Measurements on RuTiP (P-62m) find a band gap of 0 eV (C22 (Fe2P type), a metal, no gap). DFT-r2SCAN predicts that RuTiP (P-62m, No. 189) has a calculated E_gap of 0.0 eV. DFT-HSE06 gives a randomly mixed alloy of Sr1.8Ba0.2CuO3 (Immm, No. 71) a calculated E_gap of 3.1 eV. DFT-HSE06 gives a randomly mixed alloy of Sc0.65Y0.35VO4 (I41/a, No. 88) a calculated E_gap of 4.1 eV. DFT-HSE06 predicts that a randomly mixed alloy of YLaO3 (Ia-3, No. 206) has a calculated E_gap of 5.2 eV. DFT-HSE06 predicts that a random alloy of Sr2V0.625Sn0.375O4 (I4/mmm) has a calculated E_gap of 2.7 eV. r²SCAN+rVV10 predicts that C16H6Cu2N16 (P21/c, No. 14) has a calculated E_gap of 1.3 eV. DFT-HSE06 predicts that a randomly mixed alloy of ZnSi0.625Ge0.375P2 (I-42d, No. 122) has a calculated E_gap of 2.0 eV. DFT-HSE06 predicts that a random alloy of Sc1.875Al0.125Te3 (Fddd) has a calculated E_gap of 0.7 eV. DFT-HSE06 predicts that a randomly mixed alloy of Sc0.75In0.25TaO4 (P2/c, No. 13) has a calculated E_gap of 5.7 eV. DFT-HSE06 predicts that a randomly mixed alloy of Bi0.5Lu1.5Ru2O7 (Fd-3m, No. 227) has a calculated E_gap of 1.4 eV. DFT-r2SCAN gives Ni3FeNb2 (P63/mmc, No. 194) a calculated E_gap of 0.0 eV. In experiments on Ta2NiS5 (Cmcm), the band gap is 0.27 eV (orthorhombic layered Cmcm, single crystal, infrared spectroscopy). r²SCAN+rVV10 predicts that Ta2NiS5 (Cmcm) has a calculated E_gap of 0.0 eV. DFT-HSE06 gives a randomly mixed alloy of CuAl0.1In0.9Te2 (I-42d, No. 122) a calculated E_gap of 1.1 eV. DFT-HSE06 gives a random alloy of Ti2.5V1.5O7 (P1) a calculated E_gap of 0.8 eV. DFT-HSE06 predicts that a randomly mixed alloy of Zn0.378Mg0.622Te (F-43m, No. 216) has a calculated E_gap of 2.8 eV. Experimentally, Al0.25Ga0.75N (alloy, amorphous) has an optical gap of 4.1 eV (film, from transmission cutoff near 300 nm, UV-visible transmission). DFT-r2SCAN gives Ga3AlN4 (Pm) a calculated E_gap of 2.9 eV. DFT-HSE06 gives a random alloy of CdSe0.486S0.514 (F-43m) a calculated E_gap of 1.8 eV. DFT-HSE06 predicts that a randomly mixed alloy of Sr0.625Ca0.375SnO3 (Pnma, No. 62) has a calculated E_gap of 3.8 eV. DFT-r2SCAN gives Co2C (Pnnm, No. 58) a calculated E_gap of 0.0 eV. DFT-HSE06 predicts that a randomly mixed alloy of Cr0.25Mg0.75O (Fm-3m, No. 225) (remark: The cell didn't keep the structure that is given, since it was strained by 5%, so its values are those of a distorted form) has a calculated E_gap of 2.1 eV. DFT-HSE06 predicts that a randomly mixed alloy of Mg0.75Ni0.25TiO3 (R-3, No. 148) has a calculated E_gap of 4.5 eV. DFT-HSE06 predicts that a randomly mixed alloy of Bi2S2.25Se0.75 (Pnma, No. 62) has a calculated E_gap of 1.9 eV. DFT-HSE06 predicts that a random alloy of As1.917Ni0.083Se3 (P21/c) has a calculated E_gap of 0.7 eV. DFT-HSE06 gives a random alloy of Ba0.625Sr0.375Cu2O2 (I41/amd) a calculated E_gap of 2.8 eV.